DFT results

HSE06+D3 gives MgGeO3 (P21/m) a cell length a of 5.523 Å, a b-axis lattice constant of 2.974 Å, a c lattice constant of 7.459 Å, a density of 3.966 g/cm³, an average nearest-neighbor distance of 1.785 Å and a β (conventional cell) of 97.92 degrees. Experimentally, MgGeO3 (ilmenite, R-3) has a density of 4.97 g/cm³.

DFT (r2SCAN) gives C4 Mo1 Si1 W2 (P3m1) (ordered P3m1 structure with 20% unlike-atom pairs) a cell length a of 3.128 Å, a c lattice constant of 11.44 Å, a density of 9.244 g/cm³ and an average nearest-neighbor distance of 1.962 Å.

hybrid DFT (HSE06) predicts that PbCd2ZnSe4 (P1) has a cell length a of 7.452 Å, a b-axis lattice constant of 8.395 Å, a c lattice constant of 8.624 Å, a density of 5.988 g/cm³ and an average nearest-neighbor distance of 2.592 Å.

DFT (r2SCAN) gives Co (Cmcm) (spin-paired calculation) a cell length a of 2.404 Å, a b-axis lattice constant of 8.915 Å, a c lattice constant of 7.490 Å, a density of 9.755 g/cm³ and an average nearest-neighbor distance of 2.327 Å. As measured, Co (ε, hexagonal, P63/mmc) has a density of 8.85 g/cm³.

DFT (r2SCAN) predicts that CoNiGeSi (Pm) (+0.5% biaxial strain in the (001) plane) has a cell length a of 5.189 Å, a b-axis lattice constant of 3.301 Å, a c lattice constant of 5.810 Å, a density of 7.287 g/cm³, an average nearest-neighbor distance of 2.286 Å and a minimum first-shell coordination distance d_min of Si of 2.244 Å.

DFT (PBEsol) predicts that Co6 Rh1 Ru1 (Pmm2) (under biaxial strain of -2% in the (001) plane) has a cell length a of 2.499 Å, a b-axis lattice constant of 7.830 Å, a c lattice constant of 4.485 Å, a density of 10.55 g/cm³, an average nearest-neighbor distance of 2.412 Å and a minimum first-shell coordination distance d_min of Rh of 2.499 Å.

hybrid DFT (HSE06) gives Zn2SiO4-V (Imma) (-1.5% biaxial strain in the (001) plane) a cell length a of 5.666 Å, a b-axis lattice constant of 11.35 Å, a c lattice constant of 8.604 Å, a density of 5.349 g/cm³, an average nearest-neighbor distance of 1.783 Å and a minimum first-shell coordination distance d_min of Si of 1.630 Å. As measured, Zn2SiO4 (Imma) has a = 5.74, b = 11.507, c = 8.396 Å (diffraction, on the paper's own axes). As measured, unstrained Zn2SiO4 (beta (modified spinel), Imma) has a density of 5.34 g/cm³.

DFT (r2SCAN) predicts that W5Mo (C2/m) (+3.6% biaxial strain in the (100) plane) has a cell length a of 9.848 Å, a b-axis lattice constant of 3.286 Å, a c lattice constant of 6.572 Å, a density of 16.82 g/cm³, an average nearest-neighbor distance of 2.791 Å and a minimum first-shell coordination distance d_min of Mo of 2.790 Å.

r²SCAN+D3(BJ) predicts that C5FeO5 (C2/c) has a cell length a of 11.52 Å, a b-axis lattice constant of 6.652 Å, a c lattice constant of 9.097 Å, a density of 1.966 g/cm³, an average nearest-neighbor distance of 1.201 Å and a β (conventional cell) of 108.3 degrees. Experiment gives it a = 11.71, b = 6.8, c = 9.28 Å (X-ray diffraction, on the paper's own axes).

DFT (r2SCAN) predicts that S1 Se3 Sn5 Te1 (I4mm) (at 1 gigapascals) has a cell length a of 4.261 Å, a c lattice constant of 30.45 Å, a density of 5.947 g/cm³, an average nearest-neighbor distance of 2.827 Å, a minimum first-shell coordination distance d_min of Sn of 2.678 Å and a maximum first-shell Sn–neighbour separation r_max of 3.556 Å.

DFT (r2SCAN) predicts that Ge1 O4 Pb2 (I4/mmm) has a cell length a of 3.859 Å, a c lattice constant of 12.82 Å, a density of 9.585 g/cm³ and an average nearest-neighbor distance of 2.119 Å.

hybrid DFT (HSE06) gives Mg8 S1 Se7 (P3m1) (under biaxial strain of -4.5% in the (0001) plane) a cell length a of 4.007 Å, a c lattice constant of 28.11 Å, a density of 3.311 g/cm³, an average nearest-neighbor distance of 2.503 Å, a minimum first-shell coordination distance d_min of Mg of 2.437 Å and a maximum first-shell Mg–neighbour separation r_max of 2.560 Å.

DFT (PBEsol) predicts that MgZnSSe (R3m) (-2% biaxial strain in the (10-10) plane) has a cell length a of 4.035 Å, a c lattice constant of 19.15 Å, a density of 3.779 g/cm³, an average nearest-neighbor distance of 2.367 Å, a minimum first-shell coordination distance d_min of S of 2.307 Å and a maximum first-shell S–neighbour separation r_max of 2.425 Å.

hybrid DFT (HSE06) predicts that Ag1 Cs1 S3 (C2/c) has a cell length a of 6.218 Å, a b-axis lattice constant of 13.74 Å, a c lattice constant of 7.734 Å, a density of 3.639 g/cm³, an average nearest-neighbor distance of 2.428 Å and a β (conventional cell) of 111.4 degrees.

DFT (PBEsol) gives Co1 Ge2 Pt2 Ti1 (P-6m2) (at 3 gigapascals) a cell length a of 4.286 Å, a c lattice constant of 5.276 Å, a density of 12.71 g/cm³, an average nearest-neighbor distance of 2.527 Å, a minimum first-shell coordination distance d_min of Co of 2.475 Å and a maximum first-shell Co–neighbour separation r_max of 2.803 Å.

DFT (PBEsol) predicts that MnFe3PtNi3 (Imm2) has a cell length a of 3.580 Å, a b-axis lattice constant of 3.591 Å, a c lattice constant of 14.35 Å, a density of 10.69 g/cm³ and an average nearest-neighbor distance of 2.493 Å.

hybrid DFT (HSE06) gives O4 Sn1 Sr2 (P42/ncm) ([001] axis strained uniaxially by -0.5%) a cell length a of 5.794 Å, a c lattice constant of 12.41 Å, a density of 5.709 g/cm³, an average nearest-neighbor distance of 2.153 Å, a minimum first-shell coordination distance d_min of Sn of 2.045 Å and a maximum first-shell Sn–neighbour separation r_max of 2.076 Å.

hybrid DFT (HSE06) predicts that Cd1 Cu2 Hf1 Se4 (I-42m) ([001] axis strained uniaxially by +0.5%) has a cell length a of 5.869 Å, a c lattice constant of 11.51 Å, a density of 6.148 g/cm³, an average nearest-neighbor distance of 2.497 Å, a minimum first-shell coordination distance d_min of Se of 2.465 Å and a maximum first-shell Se–neighbour separation r_max of 2.659 Å.

DFT (PBEsol) predicts that Co2 Pt1 (Cmcm) ([100] axis strained uniaxially by -3.6%) has a cell length a of 7.572 Å, a b-axis lattice constant of 4.525 Å, a c lattice constant of 4.189 Å, a density of 14.48 g/cm³, an average nearest-neighbor distance of 2.502 Å and a minimum first-shell coordination distance d_min of Co of 2.502 Å.

DFT (r2SCAN) predicts that Hg1 Pb1 Te3 Zn1 (I4mm) (at 2 gigapascals) has a cell length a of 4.322 Å, a c lattice constant of 17.98 Å, a density of 8.464 g/cm³, an average nearest-neighbor distance of 2.900 Å, a minimum first-shell coordination distance d_min of Te of 2.753 Å and a maximum first-shell Te–neighbour separation r_max of 3.197 Å.

DFT (r2SCAN) predicts that Ga1 Hf1 Ni1 (P-62m) (under biaxial strain of +3% in the (0001) plane) has a cell length a of 7.020 Å, a c lattice constant of 3.272 Å, a density of 10.95 g/cm³, an average nearest-neighbor distance of 2.581 Å, a minimum first-shell coordination distance d_min of Ni of 2.472 Å and a maximum first-shell Ni–neighbour separation r_max of 2.792 Å.

rVV10 gives C20H17ClN2O4 (P1) (at 4.5 gigapascals) a cell length a of 5.073 Å, a b-axis lattice constant of 8.800 Å, a c lattice constant of 8.887 Å, a density of 1.778 g/cm³, an average nearest-neighbor distance of 1.167 Å and a minimum first-shell coordination distance d_min of O of 1.464 Å. As measured, C20H17ClN2O4 (P1) has a = 5.711, b = 9.011, c = 9.451 Å (single crystal, 296 K, single-crystal X-ray diffraction, on the paper's own axes).

DFT (PBEsol) gives FePd (Pm-3m) (remark: not the ground state) a cell length a of 3.002 Å, a density of 9.958 g/cm³, an average nearest-neighbor distance of 2.600 Å and a smallest separation between any palladium atom and another atom of 2.600 Å.

DFT (PBEsol) gives Co2 Ta1 (Fd-3m) ([111] axis strained uniaxially by -1.5%) a cell length a of 6.628 Å, a density of 13.64 g/cm³, an average nearest-neighbor distance of 2.458 Å, a minimum first-shell coordination distance d_min of Co of 2.328 Å, a maximum first-shell Co–neighbour separation r_max of 2.358 Å and an average Poisson strain of 0.397 %. When unstrained Co2 Ta1 (α, MgZn2 type, P63/mmc) is measured, the density is 12.73 g/cm³ (X-ray density, X-ray diffraction). When unstrained Co2 Ta1 (β, f.c.c., Fd-3m) is measured, a = 6.729 Å.

DFT (PBEsol) gives Ni3 Pd3 Pt2 (R3m) (at 4 gigapascals) a cell length a of 2.675 Å, a c lattice constant of 50.82 Å, a density of 14.01 g/cm³, an average nearest-neighbor distance of 2.581 Å, a minimum first-shell coordination distance d_min of Pt of 2.570 Å and a maximum first-shell Pt–neighbour separation r_max of 2.785 Å.

DFT (PBEsol) predicts that Co4Ni5Pt (Amm2) has a cell length a of 3.508 Å, a b-axis lattice constant of 3.506 Å, a c lattice constant of 17.77 Å, a density of 11.00 g/cm³, an average nearest-neighbor distance of 2.454 Å and a minimum first-shell coordination distance d_min of Pt of 2.480 Å.

r²SCAN+rVV10 predicts that Nb3 Se6 Sn1 Te2 (P3m1) (at 4.5 gigapascals) has a cell length a of 3.529 Å, a c lattice constant of 24.71 Å, a density of 7.021 g/cm³, an average nearest-neighbor distance of 2.650 Å and a ⟨dNN⟩ (Nb site, 6-fold coordination) of 2.626 Å.

DFT (r2SCAN) gives Cd1 O4 Zn3 (R-3m) (under biaxial strain of +1% in the (0001) plane) a cell length a of 3.125 Å, a c lattice constant of 30.39 Å, a density of 7.221 g/cm³, an average nearest-neighbor distance of 2.181 Å, a minimum first-shell coordination distance d_min of Cd of 2.335 Å and a maximum first-shell Cd–neighbour separation r_max of 2.335 Å.

DFT (PBEsol) gives tetragonal SrTiO3 (I4/mcm) a cell length a of 5.496 Å, a c lattice constant of 7.816 Å, a density of 5.162 g/cm³, an average nearest-neighbor distance of 2.088 Å, a minimum first-shell coordination distance d_min of Sr of 2.632 Å and a maximum first-shell Sr–neighbour separation r_max of 2.885 Å. In the lab, SrTiO3 (I4/mcm) shows a = 5.511, c = 7.796 Å (diffraction). In the lab, SrTiO3 (perovskite, Pm-3m) shows a density of 5.12 g/cm³ (from unit-cell volume).

hybrid DFT (HSE06) predicts that Al2GeSe (I-42d) (-0.8% biaxial strain in the (001) plane) has a cell length a of 5.680 Å, a c lattice constant of 11.67 Å, a density of 3.627 g/cm³, an average nearest-neighbor distance of 2.456 Å, a minimum first-shell coordination distance d_min of Ge of 2.429 Å and a maximum first-shell Ge–neighbour separation r_max of 2.429 Å.

r²SCAN+D3(BJ) gives C18H10F2N2O4 (P-1) (at 1 gigapascals) a cell length a of 3.877 Å, a b-axis lattice constant of 8.246 Å, a c lattice constant of 11.01 Å, a density of 1.757 g/cm³, an average nearest-neighbor distance of 1.173 Å and a change in cell volume of -5.287 %.

DFT (PBEsol) predicts that Gd1 H3 (P63/mmc) (under biaxial strain of -1% in the (0001) plane) has a cell length a of 3.643 Å, a c lattice constant of 6.594 Å, a density of 7.021 g/cm³, an average nearest-neighbor distance of 2.070 Å, a minimum first-shell coordination distance d_min of H of 2.036 Å and a maximum first-shell H–neighbour separation r_max of 2.452 Å. Experimentally, unstrained Gd1 H3 (LaF3 type (tysonite), P63/mmc) has a = 3.73, c = 6.71 Å. Experimentally, unstrained Gd1 H3 (hexagonal) has a density of 6.57 g/cm³.